Computed values

CoCr in Pnma (10 GPa) was studied in optB86b-vdW, where its N(E) within ~0.2 eV of E_F equals 1.138 states/eV per atom.
Cd3Be2STe4 in Cm (+4.5% shear strain between [010] and [100]) was studied in r²SCAN+D3(BJ), where its electron effective mass m* equals 0.17 m_e.
Au₂CoInPd in P3m1 ([0001] axis strained uniaxially by +1%) was studied in HSE, where its atomic volume equals 18.6 A^3/atom.
CuAu-I-type MnRh was studied in MVS, where its net spin moment equals 0.00 μB per atom.
Within HISS, Pd2BiTe in P-6m2 (+2.4% uniaxial strain along [1-100]) is found to have a theoretical electronic band gap of 0.00 eV.
ordered PbHf₀.₅Ti₀.₅O₃ in P4/mmm was studied in GGA-PBEsol, where its atomic volume equals 13.0 A^3/atom.
Within r²SCAN, BrCdCl₂Rb in P4/mmm is found to have a theoretical electronic band gap of 2.06 eV.
Au₅Sc₃ in P4/mmm was studied in r²SCAN, where its ΔE_f equals -0.88 eV/atom.
Within rigid-ion Morse (force field), ordered Zr₀.₇₅Ti₀.₂₅O₂ in P-43m (under biaxial strain of -1.2% in the (001) plane) is found to have a strain energy per atom of 5.959 meV/atom and an average in-plane normal stress (+ tensile, − compressive) of -7.354 GPa.
Cd₂O₈Pb₃ in C2/m was studied in PET-OMat-S (machine-learned potential), where its lowest ω_opt(Γ) (< 0 if imaginary) equals 67.38 cm-1.
Ga₂MnNiRh₂Ti₂ in P-4m2 was studied in HSE12+SOC, where its atomic volume equals 13.1 A^3/atom.
As measured, unstrained ClNa (Fm-3m) has a volume of 21.99 Å³/atom (293 K, diffraction). Within PET-OMat-S+D3(BJ) (machine-learned potential), ClNa in R3m (under biaxial strain of +3% in the (11-20) plane) is found to have an atomic volume of 29.2 A^3/atom.
Within r²SCAN+rVV10, Cl₆CrInSn in P3 is found to have a lattice parameter a of 6.743 angstrom, a cell parameter along the c axis of 5.635 angstrom, a crystallographic density D_x of 3.729 g/cm^3, an average nearest-neighbor distance ⟨d_NN⟩ of 2.474 angstrom, a minimum first-shell coordination distance d_min of Sn of 2.702 angstrom and a first-shell Sn bond distance (max.) of 3.129 angstrom.
Be₂Se₃Te₂Zn₃ in R3m (1 GPa) was studied in GW (G0W0 from r²SCAN), where its theoretical direct band gap equals 2.260 eV.
Within r²SCAN, CsHMoO₉P₂ in P2₁/c is found to have a theoretical electronic band gap of 3.56 eV.
PtAu4 in Immm was studied in MS0, where its N(E) within ~0.2 eV of E_F equals 0.390 states/eV per atom.
Within GGA-PBEsol, α-MoNiO₄ is found to have an electron effective mass m* of 1.82 m_e.
ordered Hf₀.₅Ti₀.₅NbO₄ in P2/m was studied in PBEsol+SOC, where its net spin moment equals 0.11 μB per atom.
Cr₅Te₄ in I4/m was studied in MACE-MPA-0 (machine-learned potential), where its elastic stiffness constant C44 equals 32.10 GPa, its Poisson's ratio (Hill) equals 0.250, its v_L (polycrystal) equals 3.470 km s⁻¹, its transverse acoustic velocity v_T in polycrystalline form equals 2.003 km s⁻¹ and its elastic Debye temperature θ_D equals 242.1 K.
ordered CaPd₂As₁.₅Sb₀.₅ in P-4m2 was studied in PET-OMat-S (machine-learned potential), where its bulk modulus equals 85 GPa.
Within PET-OMat-S (machine-learned potential), Cu₆Ta₇ in R-3m is found to have a Hill-averaged shear modulus G_H of 69.15 GPa, a Hill-averaged Young's modulus of 184.0 GPa, an elastic stiffness constant C11 of 281.6 GPa, an elastic stiffness constant C12 of 150.7 GPa, an elastic stiffness constant C13 of 122.7 GPa and an elastic stiffness constant C33 of 277.8 GPa.
HfRh₅ in Cmmm was studied in MACE-MPA-0 (machine-learned potential), where its bulk modulus equals 226 GPa.
coesite (SiO2) in C2/c (-2.4% uniaxial strain along [001]) was studied in non-SCC DFTB (tight binding), where its strain energy per atom equals 2.203 meV/atom and its tension-positive uniaxial stress equals -2.618 GPa.
Hf2SnS5Te in P3m1 (+4.5% biaxial strain in the (0001) plane, other dimensions held) was studied in r²SCAN+D3(BJ), where its strain energy per atom equals 43.19 meV/atom and its average in-plane normal stress (+ tensile, − compressive) equals 5.995 GPa.
O₃RbRu in P2₁/c (at the lattice parameters of KRuO₃) was studied in r²SCAN0 (remark: doubtful), where its net spin moment equals 0.20 μB per atom.
Within r²SCAN, Al₂CoPd₆ in Fmmm (under biaxial strain of -1% in the (001) plane) (remark: doubtful: the cells may be in different spin or electronic states, so their differences needn't come from the stated change) is found to have a net spin moment of 0.27 μB per atom.
Within PBEsol+SOC, CoFeIr₂ in Pmmn is found to have a net spin moment of 0.60 μB per atom.
Within r²SCAN+D3(BJ), CH₄ in I-43m (remark: without LO-TO splitting) is found to have a top zone-centre optical mode of 3151 cm-1.
NpZn₃ in Pm-3m was studied in DFT-LDA (remark: not the ground state), where its atomic volume equals 17.9 A^3/atom.
Within r²SCAN, MoNi₄Pt₄ in I4/mmm is found to have a N(E) within ~0.2 eV of E_F of 1.185 states/eV per atom.
Br₂COS in P2₁/c was studied in vdW-DF2, where its directionally averaged hole effective mass (harmonic mean) equals 3.083 m_e.
Within r²SCAN, AlCo₂SnZn₂ in Amm2 is found to have an atomic volume of 15.6 A^3/atom.